HSE06 hybrid DFT run on europium platinum silicide (EuPt₂Si₂) (space group C2/m), antimony incorporated on the silicon sublattice (Sb_Si), substitution level 1/12 finished: density of states within about 0.4 eV of the Fermi level = 0.372 states/eV per atom, spin polarisation near the Fermi level = -1.59 %, net spin moment of the cell = 0.114 μB, largest spin moment on one atom = 6.916 μB
HSE06 hybrid DFT run on w-BN finished: theoretical widest gap near the Fermi level = 6.529 eV, theoretical gap between filled and empty levels = 6.529 eV; vs experimental value: BN (phase not stated): band gap 6.0 eV
HSE06 hybrid DFT run on Cd₄PbS₃Se₂ (space group C2/m), iodine incorporated on the selenium sublattice (I_Se), substitution level 1/10 (remark: doubtful: the k-points may have missed a band edge, or a crossing of bands) finished: theoretical widest gap near the Fermi level = 1.116 eV, theoretical gap between filled and empty levels = 0.000 eV
DFT (PBEsol) run on Al₃B₂As₅ (space group I4̄m2), neutral aluminum vacancy (V_Al) (site 1 of 2), supercell size: 50 atoms (remark: doubtful) finished: net spin moment of the cell = 0.083 μB, largest spin moment on one atom = 0.014 μB
HSE06 hybrid DFT run on R-phase FeBiO₃ finished: theoretical widest gap near the Fermi level = 3.506 eV, theoretical gap between filled and empty levels = 3.506 eV, largest spin moment on one atom = 4.065 μB; vs experimental value: ordered moment 3.9 μB (for Fe, give or take 0.2, including the spin that spreads onto neighbouring oxygen, at 5 K, by inelastic neutron scattering, on a single crystal)
DFT (PBEsol) run on ordered Mo₀.₅W₀.₅Si₃C₄ (space group Amm2) finished: volume = 11.1 Å³ per atom
DFT (PBEsol) run on ordered YSc₁.₅In₀.₅N₃ (space group C2), neutral scandium vacancy (V_Sc) (site 2 of 3), supercell size: 36 atoms (remark: doubtful: the moment doesn't fit the electron count, so bands are partly filled on this k-mesh) finished: net spin moment of the cell = 2.131 μB, largest spin moment on one atom = 0.311 μB
HSE06 hybrid DFT run on rubidium sodium copper arsenide (RbNaCuAs) (space group P2₁/m), neutral copper antisite on the arsenic site (Cu_As), supercell size: 32 atoms (remark: doubtful) finished: theoretical widest gap near the Fermi level = 0.565 eV